Computed values

compound, symmetry, system, functional, remark, result, lab value
SnGe2Si3N8, Pm, at 5 GPa, LDA, -, orientationally averaged effective hole mass (harmonic average) 1.437 m_0, -
SnGeSi₂O₈, Pmmm, -, MACE-MPA-0 (machine-learned potential), -, lowest q = 0 optical phonon frequency ν_opt (minus sign if imaginary) 51.41 cm⁻¹, -
SnSiGe₂, R3m, -, PET-OMat-S (machine-learned potential), -, cell volume per atom 25.8 Å³/atom, -
wurtzite aluminium antimonide, -, -, PBEsol, -, C33 111.3 GPa; C44 22.91 GPa, -
YGaAlN₃, Cm, -, PBE, -, lattice constant a 5.856 Å; lattice parameter b 10.25 Å; cell length c 5.228 Å; density 4.816 g/cm³; ⟨dNN⟩ 1.980 Å; β (conventional cell) 90.09 degrees, -
α-elemental tin, Fd3̄m, -, LDA, -, mean density of states in a window of roughly ±0.2 eV centred on EF 0.079 states/eV per atom, -
HfTaC₂, P4/mmm, -, r2SCAN, -, mean density of states in a window of roughly ±0.2 eV centred on EF 0.251 states/eV per atom; avg. Fermi velocity vF 8.506 10⁵ m/s, -
Ga3AlN3P, Cm, -, PET-MAD-S 1.6 (machine-learned potential), without LO-TO splitting, top zone-centre optical mode 622 cm⁻¹, -
titanium(IV) sulfide, I4̄2d, at 1 GPa, PET-OMat-S+D3(BJ) (machine-learned potential), -, cell volume per atom 22.5 Å³/atom, TiS2 (C2/m) at ambient pressure: volume = 39.12 Å³/atom (diffraction)
Mg₂CdZn₃O₆, R3, +1.2% uniaxial strain along [0001], PBEsol, -, E_strained − E_unstrained 0.558 meV/atom; longitudinal stress in uniaxial tension (+) or compression (−) 1.320 GPa, -
tetragonal bismuthyl chloride, P4/nmm, -, WC, -, electron band mass 0.37 m_0, -
Ba₂ZrTiO₆, Fm3̄m, +1% uniaxial strain along [110], PET-OMat-S+D3(BJ) (machine-learned potential), -, E_strained − E_unstrained 1.065 meV/atom; longitudinal stress in uniaxial tension (+) or compression (−) 2.449 GPa, -
CsLiPb₂Cl₆, P4/mmm, -, LDA, -, heat of formation -1.52 eV/atom, -
copper aluminum telluride, P3m1, at 6 GPa, LDA, -, cell volume per atom 24.7 Å³/atom, -
S, P3221, at 4.5 GPa, LDA, -, electron band mass 0.63 m_0, -
RuNiAl₂, Fm3̄m, -, r2SCAN, -, mean density of states in a window of roughly ±0.2 eV centred on EF 0.376 states/eV per atom; avg. Fermi velocity vF 4.474 10⁵ m/s, -
NiCu₂, Fm3̄m, -, PBEsol, -, density 7.918 g/cm³; ⟨dNN⟩ 2.330 Å; lattice constant a 5.381 Å; average of the 4 shortest interatomic distances from the Cu site 2.330 Å, -
PtAu, Pm3̄m, -, PET-MAD-S 1.6 (machine-learned potential), -, relative energy E_rel vs. the CuPt-type polymorph 95.11 meV/atom, -
lonsdaleite germanium, -, -, GFN1-xTB (tight binding), without LO-TO splitting, top zone-centre optical mode 231 cm⁻¹, "highest zone-centre phonon = 299 cm⁻¹ (4-layer polytype, powder, Raman)"
ZrMoPt4Si6, Pm, -, PBEsol, -, lattice constant a 5.503 Å; lattice parameter b 3.550 Å; cell length c 9.352 Å; density 10.32 g/cm³; ⟨dNN⟩ 2.455 Å; β (conventional cell) 90.12 degrees, -
Sc₅InAlN₇, Cm, -, PET-OMat-S (machine-learned potential), -, Voigt–Reuss–Hill shear modulus 127.7 GPa; E_VRH 313.0 GPa; ν (Hill average) 0.226; longitudinal sound speed in the polycrystalline material 8.612 km s⁻¹; vt (polycrystal) 5.125 km s⁻¹; θD from elastic constants 751.9 K, -
PtPdTe₄, P2/m, -, PBEsol, -, mean density of states in a window of roughly ±0.2 eV centred on EF 0.451 states/eV per atom, -
LaCuS₂, P2₁/c, +1% uniaxial strain along [010], PBE, -, cell volume per atom 21.2 Å³/atom, unstrained LaCuS2 (P21/c): volume = 20.86 Å³/atom (diffraction)
InV₃O₈, Pnnm, -, r2SCAN, -, net spin moment 0.17 μB/atom, -
lithium hexafluoroantimonate(V), R3̄, -, PBEsol, -, lowest q = 0 optical phonon frequency ν_opt (minus sign if imaginary) 87.34 cm⁻¹; average ε∞ 2.076; zero-frequency electronic refractive index (directional average) 1.441; optical birefringence (extraordinary minus ordinary) 0.001, -
In₃GaO₆, R3̄, R-3 order with 50% unlike pairs, r2SCAN+D3(BJ)-ATM, -, heat of formation -1.89 eV/atom, -
SiC, P63/mmc, -, PBE, doubtful: it includes the strain energy of another functional's geometry, heat of formation 0.52 eV/atom, SiC (phase not stated): formation enthalpy = -15.2 kcal/mol
NaCuCr₂F₈, Immm, -, PET-OMat-S (machine-learned potential), -, bulk modulus K 52 GPa, -
L10 TiGa, -, -2.4% uniaxial strain along [001], r2SCAN, -, mean density of states in a window of roughly ±0.2 eV centred on EF 0.645 states/eV per atom; avg. Fermi velocity vF 4.614 10⁵ m/s; E_strained − E_unstrained 4.422 meV/atom; longitudinal stress in uniaxial tension (+) or compression (−) -3.248 GPa, -
HfSi3C2Ge2, P3m1, -, r2SCAN+rVV10, -, density 6.001 g/cm³; ⟨dNN⟩ 2.101 Å; lattice constant a 3.208 Å; cell length c 13.42 Å; average distance from the Hf site to its first coordination shell 2.213 Å, -
Y₂NiGa₈, P4/mmm, -, PBE, -, cell volume per atom 18.4 Å³/atom, -
wurtzite indium(III) nitride, -, -, PBEsol, -, bulk modulus K 135 GPa, "bulk modulus = 140 GPa (wurtzite, X-ray)"